Calculated properties

We ran PBEsol on N replacing O (N_O) (site 1 of 3) in GeTi3O8 in C222 (4.17% N substitution) and found that its calculated max. energy gap near EF is 1.528 eV and its calculated E_gap (HOMO-LUMO) is 0.495 eV. When the (110) surface plane of alpha-BiLi (7.1 Å slab) is calculated with r2SCAN+D3(BJ) (remark: doubtful), the WF is 4.40 eV. When CuCoFe2 in Pmmm is calculated with PBE, the ΔHf is 0.09 eV/atom. When the (11-20) surface plane of AlGaO3 in R3c (9.7 Å slab) is calculated with MACE-MPA-0 (machine-learned potential), the γ_surf is 1.57 J/m^2. We ran PET-OMAD-S (machine-learned potential) on a nanosheet of ordered SnTe1.25S0.25Se0.5 and found that its mixing energy relative to isostructural Sn2S3Se and Sn2Te3Se sheets is 14.92 meV/atom. When the (11-20) surface plane of 2H-Si0.5Ge0.5 (slab thickness 11.9 Å, H-passivated) is calculated with r2SCAN, the electron affinity is 3.16 eV. We ran PET-OMat-S (machine-learned potential) on the (11-20) surface plane of Sn2AuNi in P-3m1 (10.4 Å slab) and found that its γ_surf is 0.80 J/m^2. We ran SevenNet-0 (machine-learned potential) on InSb in Imm2 and found that its average volume per atom is 28.4 A^3/atom. In experiments on InSb (F-43m), the volume is 33.98 Å³/atom (diffraction). We ran r2SCAN on a neutral Pt-on-Te antisite in PtTe2 in P-3m1 (27-atom cell) and found that its average outward displacement of the defect's nearest neighbors is -0.171 Å and its greatest distance moved by any host atom is 0.429 Å. When the (11-20) surface plane of InAgTe2 in R3m (9.3 Å slab) is calculated with PBE, the calculated smallest valence-to-conduction band gap at the same k-point is 0.570 eV. In the lab, bulk InAgTe2 (I-42d) shows a smallest direct gap of 1.12 eV (300 K, absorption). We ran PBE on AlB2-type Ga2Dy and found that its D(E) averaged from about 0.2 eV below to about 0.2 eV above EF is 3.651 states/eV per atom, its mean Fermi velocity ⟨vF⟩ is 0.857 10⁵ m/s, its spin polarization near EF is -87.13 % and its max. atomic spin moment ms is 4.610 μB. Experiment gives it an ordered moment of 7.5 μB (for Dy, 4.2 K). We ran EAM (force field) on Co2NiCu in C2/m and found that its average volume per atom is 11.2 A^3/atom. We ran PBE on the (010) surface plane of α-V2O5 in Pmmn (17.3 Å slab) and found that its valence band maximum below the vacuum level is 6.64 eV. When the (11-20) surface of ScInN2 in R-3m (9.9 Å film) is calculated with PBE, the average nearest-neighbor distance is 2.171 Å, the geometric slab thickness excluding atomic radii is 8.146 Å and the minimum distance between any two atoms is 2.079 Å. We ran PBEsol+D3(BJ) on Ga replacing Mg (Ga_Mg) (site 2 of 3) in SnMgO2 in Pm (substituted fraction x = 1/6) and found that its calculated max. energy gap near EF is 1.612 eV and its calculated E_gap (HOMO-LUMO) is 0.000 eV. When a neutral S-on-W antisite in WMoSTe3 in P3m1 (24-atom cell, from the pure elements) is calculated with LDA, the ΔEf is 3.97 eV.